First-principles data

[DFT (PBEsol)] FeCo2Sn (P4/mmm): lattice constant a = 4.058 Å, lattice constant c = 3.125 Å, density = 9.435 g/cm³, mean distance to the nearest neighbour = 2.561 Å
[hybrid DFT (HSE06)] BaS (P6₃/mmc, no. 194): lattice constant a = 4.394 Å, lattice constant c = 7.728 Å, density = 4.353 g/cm³, mean distance to the nearest neighbour = 3.189 Å, shortest distance from S to its first shell of neighbours = 3.189 Å, longest distance from S to its first shell of neighbours = 3.189 Å [experiment: BaS (cubic, Fm-3m): density 4.25 g/cm³ (298 K)]
[DFT (PBEsol)] MoAu₄ (C2/m, no. 12), (010) plane strained biaxially by -1%: lattice constant a = 8.923 Å, lattice constant b = 4.149 Å, lattice constant c = 6.296 Å, density = 17.71 g/cm³, mean distance to the nearest neighbour = 2.806 Å, shortest distance from Mo to its first shell of neighbours = 2.808 Å
[hybrid DFT (HSE06)] In₃Al₂PSb₄ (C2, no. 5): lattice constant a = 13.88 Å, lattice constant b = 6.250 Å, lattice constant c = 9.852 Å, density = 5.005 g/cm³, mean distance to the nearest neighbour = 2.589 Å, β of the conventional cell = 134.6 °
[HSE06+D3] CHBr3 (P63), at 8 GPa: lattice constant a = 5.787 Å, lattice constant c = 6.086 Å, density = 4.756 g/cm³, mean distance to the nearest neighbour = 1.569 Å
[DFT (PBEsol)] Co₂B (I4/mcm, no. 140): lattice constant a = 4.902 Å, lattice constant c = 4.184 Å, density = 8.503 g/cm³, mean distance to the nearest neighbour = 2.100 Å, shortest distance from Co to its first shell of neighbours = 2.105 Å, longest distance from Co to its first shell of neighbours = 2.655 Å [experiment: a = 5.015, c = 4.22 Å (tetragonal), density 8.05 g/cm³ (tetragonal)]
[DFT (r2SCAN)] In₂GaAlP₄ (R3m, no. 160), (0001) plane strained biaxially by +0.8%: lattice constant a = 4.046 Å, lattice constant c = 39.37 Å, density = 4.019 g/cm³, mean distance to the nearest neighbour = 2.431 Å, shortest distance from Al to its first shell of neighbours = 2.355 Å, longest distance from Al to its first shell of neighbours = 2.441 Å
[PBE+U] K₂V₆O₁₃ (C2/m, no. 12): lattice constant a = 15.57 Å, lattice constant b = 3.873 Å, lattice constant c = 9.068 Å, β of the conventional cell = 99.60 °
[DFT (r2SCAN)] CaAs (P-62m, no. 189): lattice constant a = 7.871 Å, lattice constant c = 5.926 Å, density = 3.604 g/cm³, mean distance to the nearest neighbour = 2.774 Å, shortest distance from As to its first shell of neighbours = 2.501 Å, longest distance from As to its first shell of neighbours = 2.558 Å [experiment: a = 7.858, c = 5.921 Å (diffraction)]
[DFT (r2SCAN)] BaBiO3 (Pm-3m): lattice constant a = 4.375 Å, density = 7.821 g/cm³, mean distance to the nearest neighbour = 2.368 Å, shortest distance from O to its first shell of neighbours = 2.187 Å, longest distance from O to its first shell of neighbours = 2.187 Å [experiment: BaBiO3 (orthorhombic): density 7.88 g/cm³]
[DFT (PBEsol)] FeCo₂Ge₄ (C2/m, no. 12), (001) plane strained biaxially by +1.6%: lattice constant a = 12.31 Å, lattice constant b = 3.049 Å, lattice constant c = 5.944 Å, density = 7.607 g/cm³, mean distance to the nearest neighbour = 2.296 Å, shortest distance from Ge to its first shell of neighbours = 2.254 Å
[DFT (r2SCAN)] PtGe3Ni2Si3 (Amm2), at 16 GPa: lattice constant a = 3.606 Å, lattice constant b = 10.28 Å, lattice constant c = 6.452 Å, density = 8.537 g/cm³, mean distance to the nearest neighbour = 2.395 Å, shortest distance from Ni to its first shell of neighbours = 2.338 Å
[DFT (r2SCAN)] Al3B3Sb4As2 (P3m1), -2.4% biaxial strain in the (0001) plane: lattice constant a = 3.828 Å, lattice constant c = 19.87 Å, density = 4.939 g/cm³, mean distance to the nearest neighbour = 2.326 Å, shortest distance from Al to its first shell of neighbours = 2.395 Å, longest distance from Al to its first shell of neighbours = 2.667 Å
[DFT (PBEsol)] Ti6Co5Ir (Immm), +2% uniaxial strain along [010]: lattice constant a = 4.173 Å, lattice constant b = 6.054 Å, lattice constant c = 12.50 Å, density = 8.142 g/cm³, mean distance to the nearest neighbour = 2.550 Å, shortest distance from Ir to its first shell of neighbours = 2.607 Å
[DFT (r2SCAN)] TaV₂Nb₂Si₁₀ (I4/mmm, no. 139), at a pressure of 5 GPa: lattice constant a = 3.180 Å, lattice constant c = 39.89 Å, density = 6.170 g/cm³, mean distance to the nearest neighbour = 2.551 Å, shortest distance from V to its first shell of neighbours = 2.526 Å, longest distance from V to its first shell of neighbours = 2.571 Å
[hybrid DFT (HSE06)] Li₃NbO₄ (I-43m, no. 217): lattice constant a = 8.385 Å, density = 4.005 g/cm³, mean distance to the nearest neighbour = 1.969 Å [experiment: a = 8.433 Å (cubic, powder X-ray diffraction)]
[DFT (r2SCAN)] BaPdSiGe2 (I4mm): lattice constant a = 4.545 Å, lattice constant c = 10.20 Å, density = 6.575 g/cm³, mean distance to the nearest neighbour = 2.708 Å, shortest distance from Ge to its first shell of neighbours = 2.560 Å, longest distance from Ge to its first shell of neighbours = 2.672 Å
[DFT (PBEsol)] Mn2CoAl3 (P4/mmm), -1.5% biaxial strain in the (001) plane: lattice constant a = 2.726 Å, lattice constant c = 9.787 Å, density = 5.704 g/cm³, mean distance to the nearest neighbour = 2.500 Å, shortest distance from Mn to its first shell of neighbours = 2.568 Å, longest distance from Mn to its first shell of neighbours = 2.726 Å
[hybrid DFT (HSE06)] CdSnCl6 (R-3): lattice constant a = 6.385 Å, lattice constant c = 17.40 Å, density = 3.599 g/cm³, mean distance to the nearest neighbour = 2.477 Å
[DFT (r2SCAN)] Zr₈Co₃Cu (C222, no. 21), (010) plane strained biaxially by +1%: lattice constant a = 5.455 Å, lattice constant b = 8.982 Å, lattice constant c = 9.080 Å, density = 7.242 g/cm³, mean distance to the nearest neighbour = 2.706 Å, shortest distance from Zr to its first shell of neighbours = 2.680 Å
[DFT (r2SCAN)] CoNi₃Si₄ (Pmc2₁, no. 26) (remark: doubtful: two programs disagree under PBEsol): lattice constant a = 6.492 Å, lattice constant c = 5.136 Å
[DFT (PBEsol)] In₈Ge₃ (C2/m, no. 12), (001) plane strained biaxially by +2.4%: lattice constant a = 10.14 Å, lattice constant b = 4.821 Å, lattice constant c = 10.85 Å, density = 7.242 g/cm³, mean distance to the nearest neighbour = 3.028 Å, shortest distance from In to its first shell of neighbours = 3.035 Å
[DFT (r2SCAN)] bcc Sb, at a pressure of 1 GPa: lattice constant a = 3.755 Å, density = 7.640 g/cm³, mean distance to the nearest neighbour = 3.252 Å, shortest distance from Sb to its first shell of neighbours = 3.252 Å, longest distance from Sb to its first shell of neighbours = 3.252 Å, change in volume = -1.447 % [experiment: Sb (grey, R-3m) at ambient pressure: density 6.69 g/cm³]
[DFT (PBEsol)] K₂H₄CoS₂O₁₀ (P-1, no. 2): lattice constant a = 5.323 Å, lattice constant b = 6.463 Å, lattice constant c = 7.340 Å, density = 2.772 g/cm³, mean distance to the nearest neighbour = 1.496 Å